Calculated properties

Cd-doped GaAs (10^18.2 cm⁻³) grown at 900 °C with an anion share of 0 / VASP (PBEsol with hybrid band edges) / log10 of the holes per cm³: 18.09 / log10 of the compensating charge per cm³: 14.18 / supersaturation: -0.0753 eV
10 µm of 4H-Al3GaN4, doped to 8e15 cm⁻³ / PBEsol / energy above the binaries: 12.8 meV per atom
Sr-Al compound SrAl₃ (P6₃/mmc, No. 194) / a learned potential, on a structure that the potential relaxed and DFT didn't / volume by a learned potential, on a structure that it relaxed and DFT didn't: 23.64 Å³ per atom / formation energy by a learned potential, on a structure that it relaxed and DFT didn't: -0.177 eV per atom / energy above rivals by a learned potential, on a structure that it relaxed and DFT didn't: 102 meV per atom
BaAu2Ge2 (I4/mmm), (103) surface / PBE / work function: 3.69 eV
PrGaO3 (R-3c), ion: O, by: vacancy, directions: 3 / r²SCAN (on a learned potential's structures, which DFT didn't relax again where its forces were small, with any size correction from that potential's own relaxations) / migration barrier for O by vacancies in all three directions: 0.45 eV
thallium aluminum fluoride TlAlF₆ (R3̄, No. 148), (011̄2) surface / r²SCAN+rVV10 / semilocal ionisation energy: 10.75 eV / semilocal electron affinity: 6.81 eV
Pd-Al compound PdAl₃ (Cmcm, No. 63) / r²SCAN / formation energy: -0.48 eV/atom
crystal of ZnSe with lithium doping of 10^16 per cm³, thermally annealed at 450 °C following 1000 °C growth at anion share 0.55 under hydrogen at 10^0 bar / HSE (33% exact exchange) defect energies in mass action / log10 of the holes per cm³: 15.99 / log10 of the compensating charge per cm³: 14.39
ZrMgTeO₆ (P321, No. 150), v_O× defect / r²SCAN / change of the net moment by a vacancy: 0.00 μB
Ba₂Br₄·H₂O (Pmm2, No. 25) / r²SCAN / volume: 26.5 Å³/atom
GaAs, doped with 10^19.55 cm⁻³ Zn, grown at 875 °C with anion share 0.45 / VASP (PBEsol with hybrid band edges) (remark: in holes, at the solubility limit) / log10 of the doping limit per cm³: 19.94
LiAlSi2N4 (I-42m) / r²SCAN / magnetic moment: 0.00 μB/atom
palladium platinum germanide PdPtGe (Pnma, No. 62), (211) surface / r²SCAN / surface energy: 1.20 J/m2
Mg-Hg compound MgHg₂ (Pnma, No. 62) / r²SCAN / volume: 21.9 Å³/atom [observed: MgHg2 (I4/mmm): volume = 21.60 Å³/atom (diffraction)]
7 µm thick silicon with 1.5 × 10¹⁵ cm⁻³ background doping and Te–Ga centers / PBE plus HSE06's difference at one k-point, with HSE06 band edges / first level above the valence edge: 1.00 eV / last level's depth under the conduction edge: 0.154 eV
bismoclite (bismuth oxychloride) / optB86b-vdW / magnetic moment: 0.00 μB/atom
SrBNCl₂ (P3̄m1, No. 164) / r²SCAN+rVV10 / magnetic moment: 0.00 μB/atom
lanthanum chromium germanide LaCrGe₃ (P6₃/mmc, No. 194) / PBE / magnetic moment: 0.25 μB/atom [observed: saturation moment per atom = 0.25 μB (hexagonal)]
Ni(pyz)2(ZrF₆) under +1% strain / r²SCAN-D4 geometry with van der Waals radii / free diameter at the neck: 3.07 Å
K-Th-Pt compound KThPt₂ (Pmmn, No. 59) / r²SCAN+rVV10 / formation energy: -0.78 eV/atom
Y2Ir2Al (Immm) / PBEsol / magnetic moment: 0.00 μB/atom
Hf2Mo3Re (R-3m) / PBE / density: 12.83 g/cm³ / cohesive energy: 6.83 eV/atom / states at Fermi level: 0.54 per eV per atom
Tl3IBr2 (P4/mmm) / HSE06 with spin-orbit coupling / calculated band gap: 1.51 eV
Pb2O(SeO4) (C2/m) / HSE06 / calculated band gap: 3.64 eV
LuIrGa (Pnma) / r²SCAN / volume: 18.1 Å³/atom
KLaSnH (Cmcm), (010) surface / r²SCAN / surface energy: 0.17 J/m2
F–Si(O)–O–Si–CH3 dimers at +1% strain / VASP (PBE, half hole) / O 1s shift: -0.86 eV / Si 2p shift of the left atom: 2.30 eV / Si 2p shift of the right atom: 1.12 eV
Cs-Sr-Pt-Ag compound CsSr₄Pt₂Ag₂ (Immm, No. 71), (001) surface / PBE / surface energy: 0.14 J/m2
CaSbO₂I (P2₁/m, No. 11) / r²SCAN / volume: 22.3 Å³/atom
strontium zinc beryllium fluoride Sr₂ZnBeF₈ (I4̄, No. 82) / r²SCAN+rVV10 / hole self-trapping energy: 1.62 eV / depth of the self-trapped hole's level: 4.80 eV
1-micron-thick Al₂In₂As₃Sb with 1E15/cm³ doping / PBEsol / energy above the binaries: 56.6 meV per atom
RbNa3Th2P4 (P-3m1) / r²SCAN+rVV10 / magnetic moment: 0.00 μB/atom